Simulation summary

GGA-PBE predicts that Nb₂Ti₂HfN₅ in No. 160 has a lattice parameter a of 3.090 Å, a c lattice constant of 38.12 Å, a mass density of 8.377 g/cm³ and an avg. NN distance r_NN of 2.182 Å.

GGA-PBEsol predicts that MoWTa in No. 107 has a lattice parameter a of 3.175 Å, a c lattice constant of 9.596 Å, a mass density of 15.81 g/cm³ and an avg. NN distance r_NN of 2.734 Å.

GGA-PBEsol predicts that ordered In₁.₅Ga₀.₅O₃ in No. 146 has a lattice parameter a of 5.392 Å, a c lattice constant of 14.23 Å, a mass density of 7.092 g/cm³, an avg. NN distance r_NN of 2.050 Å, a distance from oxygen to the closest atom in its first coordination shell of 1.973 Å and a longest O–X distance (X = first-shell neighbor) of 2.277 Å.

r²SCAN predicts that Si₄C₃Ge in No. 38 (-2% strain applied along the [001] axis) has a lattice parameter a of 3.223 Å, a unit-cell parameter b of 6.703 Å, a c lattice constant of 9.251 Å, a mass density of 3.673 g/cm³, an avg. NN distance r_NN of 1.953 Å and a distance from germanium to the closest atom in its first coordination shell of 2.209 Å.

r²SCAN gives InBP₂ in No. 156 a lattice parameter a of 3.645 Å, a c lattice constant of 6.316 Å, a mass density of 4.285 g/cm³, an avg. NN distance r_NN of 2.135 Å, a distance from boron to the closest atom in its first coordination shell of 1.955 Å and a longest B–X distance (X = first-shell neighbor) of 2.192 Å.

GGA-PBE predicts that ordered Hf₁.₅Zr₁.₅Al₃C₅ in No. 156 (pressurized to 2.5 GPa) has a lattice parameter a of 3.333 Å, a c lattice constant of 27.47 Å, a mass density of 6.857 g/cm³, an avg. NN distance r_NN of 2.137 Å, a distance from aluminum to the closest atom in its first coordination shell of 1.924 Å and a longest Al–X distance (X = first-shell neighbor) of 2.054 Å.

GGA-PBE predicts that Al3As2PO12 in C2 (+1.6% uniaxial strain along [001]) has a lattice parameter a of 8.778 Å, a unit-cell parameter b of 5.131 Å, a c lattice constant of 11.54 Å, a mass density of 2.900 g/cm³, an avg. NN distance r_NN of 1.668 Å and a distance from oxygen to the closest atom in its first coordination shell of 1.538 Å.

GGA-PBEsol gives CuRu₄Ta₂Ti₃ in No. 99 a lattice parameter a of 3.055 Å, a c lattice constant of 15.62 Å, a mass density of 11.09 g/cm³, an avg. NN distance r_NN of 2.642 Å, a distance from ruthenium to the closest atom in its first coordination shell of 2.618 Å and a longest Ru–X distance (X = first-shell neighbor) of 3.436 Å.

When Ba2CaWO6 (I4/m) is measured, a = 5.93, c = 8.397 Å (diffraction). GGA-PBE gives barium calcium tungstate (Ba₂CaWO₆) in No. 87 a lattice parameter a of 5.970 Å, a c lattice constant of 8.528 Å, a mass density of 6.496 g/cm³ and an avg. NN distance r_NN of 2.154 Å.

GGA-PBE predicts that ordered YTa₀.₅Nb₀.₅O₄ in No. 71 (pressurized to 20 GPa) has a lattice parameter a of 6.353 Å, a unit-cell parameter b of 6.747 Å, a c lattice constant of 6.864 Å, a mass density of 6.543 g/cm³, an avg. NN distance r_NN of 1.986 Å and a distance from tantalum to the closest atom in its first coordination shell of 1.919 Å.

PBE+D3(BJ) predicts that ordered Sn₀.₅Ge₀.₅SSe in No. 6 (+1.6% strain applied along the [001] axis) has a lattice parameter a of 5.830 Å, a unit-cell parameter b of 3.622 Å, a c lattice constant of 6.410 Å, a mass density of 5.072 g/cm³, an avg. NN distance r_NN of 2.537 Å and a distance from selenium to the closest atom in its first coordination shell of 2.564 Å.

GGA-PBEsol gives MgKCsTe₂ in No. 115 a lattice parameter a of 5.169 Å, a c lattice constant of 7.631 Å, a mass density of 3.678 g/cm³ and an avg. NN distance r_NN of 3.179 Å.

GGA-PBE predicts that Sr2WO5 in Pnma has a lattice parameter a of 7.330 Å, a unit-cell parameter b of 5.600 Å, a c lattice constant of 11.05 Å, a mass density of 6.428 g/cm³, an avg. NN distance r_NN of 2.060 Å and a distance from oxygen to the closest atom in its first coordination shell of 1.851 Å.

GGA-PBE gives CrMnP2 in P-3m1 a lattice parameter a of 3.146 Å, a c lattice constant of 5.791 Å, a mass density of 5.652 g/cm³ and an avg. NN distance r_NN of 2.315 Å.

r²SCAN predicts that ordered In₀.₄Ga₀.₆As in No. 44 ((001) in-plane biaxial strain of -2.4%) has a lattice parameter a of 4.027 Å, a unit-cell parameter b of 20.14 Å, a c lattice constant of 5.988 Å, a mass density of 5.564 g/cm³, an avg. NN distance r_NN of 2.471 Å and a distance from gallium to the closest atom in its first coordination shell of 2.435 Å.

GGA-PBE gives GeZrO₄ in No. 11 (-2% strain applied along the [010] axis) a lattice parameter a of 5.624 Å, a unit-cell parameter b of 3.641 Å, a c lattice constant of 7.035 Å, a mass density of 5.352 g/cm³, an avg. NN distance r_NN of 1.860 Å and a distance from zirconium to the closest atom in its first coordination shell of 1.930 Å.

GGA-PBEsol gives ordered InP₀.₂As₀.₂Sb₀.₆ in No. 160 a lattice parameter a of 4.460 Å, a c lattice constant of 54.73 Å, a mass density of 5.522 g/cm³ and an avg. NN distance r_NN of 2.684 Å.

GGA-PBE predicts that Ga₂Pd₄Co in No. 62 has a lattice parameter a of 5.483 Å, a unit-cell parameter b of 3.904 Å and a c lattice constant of 19.01 Å.

GGA-PBEsol predicts that ordered W₀.₅Mo₀.₅O₃ in No. 4 ((001) in-plane biaxial strain of +2%) has a lattice parameter a of 3.979 Å, a unit-cell parameter b of 7.753 Å, a c lattice constant of 7.403 Å, a mass density of 5.466 g/cm³, an avg. NN distance r_NN of 1.791 Å and a distance from oxygen to the closest atom in its first coordination shell of 1.731 Å.

GGA-PBE gives SnGaNi₆ in No. 187 ((0001) in-plane biaxial strain of +1.2%) a lattice parameter a of 5.276 Å, a c lattice constant of 4.132 Å, a mass density of 9.010 g/cm³, an avg. NN distance r_NN of 2.540 Å, a distance from nickel to the closest atom in its first coordination shell of 2.504 Å and a longest Ni–X distance (X = first-shell neighbor) of 2.773 Å.

GGA-PBE gives Ni₂PtMn in No. 47 (-1% strain applied along the [001] axis) a lattice parameter a of 2.697 Å, a unit-cell parameter b of 3.656 Å, a c lattice constant of 5.199 Å, a mass density of 11.90 g/cm³, an avg. NN distance r_NN of 2.581 Å and a distance from manganese to the closest atom in its first coordination shell of 2.599 Å.

Measurements on unstrained BaTiO3 (tetragonal perovskite, P4mm) find a density of 6.016 g/cm³ (ceramic, X-ray (theoretical) density from measured unit cell volume, X-ray diffraction). Measurements on unstrained BaTiO3 (tetragonal, P4mm) find a = 3.994, c = 4.038 Å (phase stable 263-397 K). GGA-PBEsol predicts that tetragonal barium titanate in No. 99 ((001) in-plane biaxial strain of +2%) has a lattice parameter a of 4.038 Å, a c lattice constant of 3.952 Å, a mass density of 6.008 g/cm³, an avg. NN distance r_NN of 2.115 Å, a distance from titanium to the closest atom in its first coordination shell of 1.868 Å and a lattice strain Δd/d_0 of the (001) planes of -2.097 %.

As measured, Te2P2O9 (Cc) has a = 5.382, b = 13.699, c = 9.587 Å (single crystal, 298 K, single-crystal X-ray diffraction, on the paper's own axes). GGA-PBEsol gives Te2P2O9 in Cc (+0.5% uniaxial strain along [100]) a lattice parameter a of 5.405 Å, a unit-cell parameter b of 13.63 Å, a c lattice constant of 9.613 Å, a mass density of 4.444 g/cm³, an avg. NN distance r_NN of 1.640 Å and a distance from oxygen to the closest atom in its first coordination shell of 1.551 Å.

LDA predicts that ordered Ge₀.₃₇₅Si₀.₆₂₅ in No. 38 has a lattice parameter a of 3.880 Å, a unit-cell parameter b of 7.753 Å, a c lattice constant of 10.95 Å, a mass density of 3.614 g/cm³, an avg. NN distance r_NN of 2.362 Å and a distance from silicon to the closest atom in its first coordination shell of 2.350 Å.